Comparing methods with experiment: volume

orthorhombic LaScO3 (Pnma): calculated: PBE 13.55 Å³/atom; PBE0 13.25 Å³/atom; r2SCAN0 13.17 Å³/atom | experiment: 13.31 Å³/atom (diffraction)
C12H8F2N2 (P21/c): calculated: r2SCAN+rVV10 9.57 Å³/atom | experiment: 10.15 Å³/atom (100 K, diffraction); 9.99 Å³/atom (100 K, diffraction); 10.29 Å³/atom (100 K, diffraction)
RbLaS2 (R-3m): calculated: HSE06 30.75 Å³/atom; r2SCAN 30.89 Å³/atom; LDA 28.75 Å³/atom | experiment: 30.54 Å³/atom (293 K, diffraction)
Tm2AlSi2 (Immm): calculated: r2SCAN 19.4 Å³/atom; PBE 19.65 Å³/atom | experiment: 19.32 Å³/atom (diffraction)
KGd2CuMo4O16 (C2/c): calculated: r2SCAN 13.49 Å³/atom | experiment: 13.63 Å³/atom (diffraction)
LuTl3 (Pm-3m): calculated: PBEsol 25.03 Å³/atom; LDA 23.82 Å³/atom; r2SCAN 25.82 Å³/atom | experiment: 24.94 Å³/atom (diffraction); 25.18 Å³/atom (diffraction)
insoluble anhydrite (CaSO4): calculated: PBEsol 12.64 Å³/atom; PBE 13.45 Å³/atom; LDA 12.2 Å³/atom | experiment: 12.63 Å³/atom (diffraction); 12.72 Å³/atom (diffraction); 12.73 Å³/atom (diffraction)
RbMo6Se7 (R-3): calculated: r2SCAN 24.02 Å³/atom | experiment: 23.13 Å³/atom (diffraction)
C4H6O6 (P21): calculated: r2SCAN+rVV10 8.27 Å³/atom | experiment: 8.66 Å³/atom (100 K, diffraction)
Ba2MnSe3 (Pnma): calculated: r2SCAN+rVV10 30.02 Å³/atom | experiment: 30.18 Å³/atom (diffraction)
rock-salt LaTe: calculated: PBEsol 32.61 Å³/atom; PBE0 33.62 Å³/atom; HSE06 33.63 Å³/atom | experiment: 33.22 Å³/atom (diffraction); 33.32 Å³/atom (diffraction); 32.91 Å³/atom (diffraction); 33.11 Å³/atom (diffraction)
YbB2 (P6/mmm): calculated: r2SCAN 11.56 Å³/atom; PBE 11.58 Å³/atom | experiment: 11.38 Å³/atom (diffraction)
Nd6Mg23C (Fm-3m): calculated: r2SCAN 24.79 Å³/atom | experiment: 25.16 Å³/atom (298 K, diffraction)
(C6H8N4)Cl2 (C2/m): calculated: r2SCAN+rVV10 10.98 Å³/atom | experiment: 11.60 Å³/atom (293 K, diffraction)
C2N2S (Pbca): calculated: PET-OMat-S+D3(BJ) (machine-learned potential) 17.06 Å³/atom; HSE06+D3 21.12 Å³/atom; rVV10 16.88 Å³/atom | experiment: 18.88 Å³/atom (diffraction)
LiLa2Ge4Si2 (Cmmm): calculated: r2SCAN 21.43 Å³/atom | experiment: 21.21 Å³/atom (293 K, diffraction)